formula & space group & system & theory & remark & result & experiment \\
\hline
cubic IrSn$_{2}$ & Fm$\bar{3}$m & - & DFT-r2SCAN & - & density of states within about 0.2 eV of the Fermi level 0.402 states/eV per atom; mean Fermi velocity 8.115 10⁵ m/s; Drude plasma energy (mean over directions) 5.969 eV; resistivity times mean free path, ρλ (mean over directions) 12.13 10⁻¹⁶ Ω m² & - \\
NiCN2 & R-3m & -1.5% biaxial strain in the (0001) plane & evGW0@r2SCAN & - & calculated band gap 3.40 eV & - \\
tetragonal WNi$_{3}$ & I4/mmm & - & AM05 & - & energy of formation -0.11 eV per atom & - \\
α-AgGaO$_{2}$ & - & +1.5% shear, axes [11$\bar{2}$0] and [0001] & GLLB-SC & - & calculated smallest direct gap 2.835 eV & unstrained AgGaO2 (β, cristobalite structure, Pna21): band gap = 2.18 eV \\
AgAlS2 & P3m1 & +1.5% biaxial strain in the (11-20) plane, other dimensions held & DFT-PBEsol & without LO-TO splitting & top optical phonon 431 cm⁻¹ & - \\
tetragonal GdIr$_{2}$Ga$_{2}$ & I4/mmm & +1% uniaxial deformation along [001] & DFT-PBEsol & - & lowest optical phonon at the zone centre (negative if imaginary) 72.77 cm⁻¹ & - \\
RbIO3 & Pmn21 & - & DFT-r2SCAN & - & lattice constant a 6.414 Å; lattice constant b 4.527 Å; lattice constant c 6.443 Å; density 4.622 g/cm³; mean distance to the nearest neighbour 2.073 Å; mean distance from Rb to its 12 nearest neighbours 3.236 Å & RbIO3 (R3m): density = 4.56 g/cm³ \\
ScIn3O6 & P-6m2 & - & SCAN+rVV10 & - & energy of formation -2.33 eV per atom & - \\
tetragonal Au$_{3}$GeS$_{4}$ & I$\bar{4}$2m & - & DFT-PBEsol & - & energy of formation -0.03 eV per atom & - \\
Rb2InBr5 & P4/mmm & - & DFT-PBEsol & doubtful & hole mass (harmonic mean over directions) 1.070 m_e & - \\
orthorhombic V$_{3}$Li & Cmmm & - & DFT-PBEsol & - & volume 13.6 Å³ per atom & - \\
rhombohedral K$_{2}$MoBr$_{6}$ & R$\bar{3}$ & - & rVV10 & - & net moment 0.22 μB per atom & - \\
zincblende SiC & - & +2.25% shear, axes [110] and [001] & DFT-r2SCAN & - & mean distance to the nearest neighbour 1.873 Å; shortest distance from C to its first shell of neighbours 1.873 Å; longest distance from C to its first shell of neighbours 1.899 Å & - \\
Pb7Si & R3m & - & DFT-r2SCAN & - & lowest optical phonon at the zone centre (negative if imaginary) 15.43 cm⁻¹ & - \\
VWPt6 & P-6m2 & - & DFT-r2SCAN & - & resistivity from phonons at 300 K (in the basal plane) 15.39 μΩ cm; resistivity from phonons at 300 K (along c) 45.33 μΩ cm; electron-phonon coupling constant λ 0.201; electrons' mean free path at 300 K 10.11 nm & - \\
monoclinic Hg$_{2}$MgZn$_{3}$S$_{6}$ & Cm & - & DFT-HSE06 & - & highest zone-centre vibration of the computed cell 356.9 cm⁻¹; energy of mixing from HgZn2S3 and HgMg2S3 in the R3m structure 3.079 meV/atom & - \\
hexagonal LiTiNO & P$\bar{6}$m2 & - & DFT-r2SCAN & - & calculated band gap 0.91 eV & - \\
tetragonal WPtCu & P4/nmm & (110)-plane biaxial strain: -2% & DFT-PBEsol & - & lowest optical phonon at the zone centre (negative if imaginary) 55.32 cm⁻¹ & - \\
trigonal Zn$_{3}$S$_{2}$Te & P3m1 & - & DFT-PBEsol & - & elastic constant C33 124.2 GPa; elastic constant C44 24.83 GPa; Poisson's ratio (Hill average) 0.302; longitudinal speed of sound in a polycrystal 4.628 km/s; transverse speed of sound in a polycrystal 2.465 km/s; elastic Debye temperature 292.7 K & - \\
monoclinic Mg$_{6}$NbV$_{2}$Pb$_{3}$ & C2/m & at the lattice parameters of Mg$_{6}$Ti$_{2}$NbPb$_{3}$ & MACE-MPA-0 (machine-learned potential) & without LO-TO splitting & top optical phonon 256 cm⁻¹ & - \\
TiAl2 & Cmmm & -1% biaxial strain in the (100) plane & DFT-r2SCAN & - & longest distance from Al to its first shell of neighbours 2.855 Å; strain normal to the (100) plane 0.631 % & - \\
half-Heusler LiZnN & - & ε = +1% along [111], all other strain components zero & HSE06@PBE & - & calculated band gap 1.86 eV & unstrained LiZnN (F-43m): band gap = 1.98 eV (photoacoustic spectroscopy) \\
monoclinic SiPtO$_{4}$ & P2/m & - & DFT-PBEsol & - & hole mass (harmonic mean over directions) 1.098 m_e; shear modulus (Hill average) 122.2 GPa; Young's modulus (Hill average) 318.8 GPa; Poisson's ratio (Hill average) 0.304; longitudinal speed of sound in a polycrystal 7.144 km/s & - \\
monoclinic Sn$_{2}$Ge$_{2}$PAs$_{3}$ & C2 & - & DFT-HSE06 & - & volume 24.5 Å³ per atom & - \\